Computed values

Sn3N4 (tin nitride) in No. 159 by PET-MAD-S 1.6 (machine-learned potential) => G_Hill 46.56 GPa, Young's modulus (Voigt–Reuss–Hill average) 123.5 GPa, elastic stiffness c11 185.3 GPa, elastic stiffness c12 90.22 GPa, elastic stiffness c13 82.97 GPa, elastic stiffness c33 187.1 GPa; vs experiment: Sn3N4 (γ, spinel, Fd-3m): shear modulus = 64 GPa (nanoindentation)
Mg4TeSe3 in No. 160 by GGA-PBE => ΔH_f -1.14 eV/atom
RuCo2NiSi8 (ruthenium cobalt nickel silicide) in No. 10 by PET-OMat-S (machine-learned potential) => lowest ω_opt(Γ) (< 0 if imaginary) 90.06 cm-1
Co3Pt2Cu3 in P-4m2, +2.25% uniaxial strain along [001] by EAM (force field) => mean atomic volume 11.9 Å^3/atom
Ag2Cu3Al3 in C2/m, at 4 GPa by GGA-PBEsol => theoretical bandgap 0.00 eV
CuO in R-3m, on the lattice of NiO by GGA-PBE => mean nearest-neighbor separation 2.096 Å, avg. NN distance at the Cu site (6 neighbors) 2.096 Å
MgSiO3 in No. 12, under biaxial strain of +1.5% in the (100) plane by LDA => E(ε) − E(0) 4.619 meV atom⁻¹, average in-plane normal stress (+ tensile, − compressive) 5.255 GPa
IrGe (iridium germanide) in No. 62, under biaxial strain of +1% in the (001) plane by GGA-PBEsol => theoretical bandgap 0.00 eV; vs experiment: unstrained IrGe (B13, MnP type, Pnma): band gap = 0 eV (a metal, no gap)
alpha-Ga, +1% [010] uniaxial strain by GGA-PBEsol => mean atomic volume 19.5 Å^3/atom; vs experiment: unstrained Ga (Cmce): volume = 19.47 Å³/atom (diffraction)
2H-GaP, -2.4% [0001] uniaxial strain by MACE-MPA-0 (machine-learned potential) => mean atomic volume 20.7 Å^3/atom; vs experiment: unstrained GaP (F-43m): volume = 20.24 Å³/atom (diffraction)
LuZr intermetallic in No. 8, -2.4% [010] uniaxial strain by GGA-PBEsol => maximum first-shell Zr–neighbour separation r_max 3.367 Å, average Poisson strain 0.532 %
InScAl2N4 (indium scandium aluminum nitride) in No. 6 by PET-MAD-S 1.6 (machine-learned potential) (remark: without LO-TO splitting) => highest Γ-point phonon frequency 737 cm-1
W3TiSi5 (tungsten titanium silicide) in No. 8 by r²SCAN => ΔH_f -0.26 eV/atom
AgAuNi4Sn4 in Pm, +2.4% uniaxial strain along [010] by vdW-DF2 => electronic DOS in a window of about ±0.2 eV centered on the Fermi energy 0.361 states/eV per atom
Mo2SeTe3 in No. 156, under an applied pressure of 4 GPa by LDA => theoretical bandgap 0.29 eV
Ga4P3As in No. 115, (001) biaxial strain, ε_∥ = -2.4%, ε_⊥ = 0 by SevenNet-l3i5 (machine-learned potential) (remark: without LO-TO splitting) => highest Γ-point phonon frequency 347 cm-1
Sr3Tc2O8 in R-3m by PET-OMat-S (machine-learned potential) => elastic stiffness c11 84.76 GPa, elastic stiffness c12 53.58 GPa, elastic stiffness c13 69.33 GPa, elastic stiffness c33 183.6 GPa, elastic stiffness c44 -21.45 GPa
KAgBr2 in P-3m1, at 1 GPa by GGA-PBEsol => mean atomic volume 27.2 Å^3/atom
Cd2HgSe3 (cadmium mercury selenide) in No. 156 by GGA-PBEsol => mean atomic volume 28.5 Å^3/atom
Ga3AlP4 (gallium aluminum phosphide) in No. 160, [1-100], [11-20] shear strain component = +2.25% by GFN1-xTB (tight binding) => E(ε) − E(0) 1.482 meV atom⁻¹, shear stress τ 0.951 GPa
MgSn5O6 (magnesium tin oxide) in No. 8, +2.4% [010] uniaxial strain by RPBE => theoretical minimum vertical band gap 1.758 eV
MgSnO2 (magnesium tin oxide) in No. 99 by HSE06@PBE => theoretical bandgap 2.28 eV
PbSO4 in No. 31 by GGA-PBE => D_calc 5.307 g/cm³, mean nearest-neighbor separation 1.664 Å, a-axis length 7.436 Å, cell length b 5.049 Å, lattice parameter c 5.054 Å, avg. NN distance at the Pb site (6 neighbors) 2.647 Å; vs experiment: PbSO4 (anglesite, Pnma): density = 6.3 g/cm³ (approximate value)
Mo2Ti2CN3 in No. 156 by GGA-PBE (remark: doubtful) => electronic DOS in a window of about ±0.2 eV centered on the Fermi energy 0.543 states/eV per atom, near-E_F spin polarization -20.98 %, maximum site-projected spin moment 0.339 Bohr magnetons
HfZr3S8 (hafnium zirconium sulfide) in No. 215 by GGA-PBEsol (remark: without LO-TO splitting) => highest Γ-point phonon frequency 381 cm-1
beta-Y2Si2O7, under biaxial strain of +3% in the (001) plane by GGA-PBE => directional harmonic mean hole mass ⟨1/m_h*⟩⁻¹ 2.071 m₀
MgWO4 (magnesium tungsten oxide) in No. 141 by r²SCAN => mean atomic volume 12.7 Å^3/atom; vs experiment: MgWO4 (P2/c): volume = 10.98 Å³/atom (diffraction)
MnTa intermetallic in No. 65 by GGA-PBEsol => mean atomic volume 14.2 Å^3/atom
InGaO3 (indium gallium oxide) in No. 161, under biaxial strain of +1.5% in the (0001) plane by GLLB-SC => directional harmonic mean hole mass ⟨1/m_h*⟩⁻¹ 1.885 m₀
GeSi11 in No. 8, under biaxial strain of -2.4% in the (001) plane by LDA => mean atomic volume 19.1 Å^3/atom
half-Heusler SnAuSc, -1.5% [001] uniaxial strain by CHGNet 0.3.0+D3(BJ) (machine-learned potential) (remark: without LO-TO splitting) => highest Γ-point phonon frequency 133 cm-1
MnTe (manganese telluride) in No. 194, under an applied pressure of 4 GPa by LDA => ⟨v_F⟩ 3.253 10⁵ m/s, maximum site-projected spin moment 3.928 Bohr magnetons; vs experiment: MnTe (NiAs type, P63/mmc) at ambient pressure: ordered moment = 5 μB (for Mn)